DFT results

CaAl2Si2-type Cd2BaAs2 (#164) by r²SCAN+rVV10 -> computed band gap Eg 0.74 eV [observed: band gap 0.4 eV (CaAl2Si2-type trigonal, ceramic, four-probe electrical resistivity versus temperature)]
CrTiOCl7 (Imm2) by DFT-PBE -> D_calc 1.47 g/cc, ΔE vs. competing phases 0 meV atom⁻¹, cohesive energy Ec 3.65 eV atom⁻¹
BiTlMg (#62) by r²SCANh -> total magnetic moment per atom 0.00 μB/atom
InAgP2Se6 (#163) by DFT-r2SCAN -> E_form -0.32 eV atom⁻¹
BaPtC4N4 (#123) by DFT-r2SCAN -> average volume per atom 21.4 Å³ per atom
T′-PdLa2O4 (#139) by DFT-PBE -> shear modulus of elasticity 46 GPa, Young modulus 124 GPa
BiCaO2I (#38) by r²SCAN+rVV10 -> E_form -1.99 eV atom⁻¹
Cr2Ba2CsF11 (#139) by DFT-r2SCAN -> E_form -3.58 eV atom⁻¹
FeGe3O8 (#65) by r²SCAN+U -> D_calc 6.04 g/cc, ΔE vs. competing phases 66 meV atom⁻¹
TiCa2GeO6 (#148) by DFT-HSE06 -> total magnetic moment per atom 0.00 μB/atom
Si2NH3O4 (#146) by DFT-HSE06 -> average volume per atom 10.0 Å³ per atom
IrSbTe (P213) by DFT-r2SCAN -> average volume per atom 22.3 Å³ per atom
InPF6 (#225) by DFT-PBE -> E_form -2.42 eV atom⁻¹
Na3ScO2N6 (#166) by r²SCANh -> total magnetic moment per atom 0.00 μB/atom
Cu2Ni6O7(OH)2 (C2/m) by r²SCAN+rVV10 -> total magnetic moment per atom 0.00 μB/atom
MnMgO3 (#161) by r²SCAN+U -> D_calc 4.47 g/cc, ΔE vs. competing phases 62 meV atom⁻¹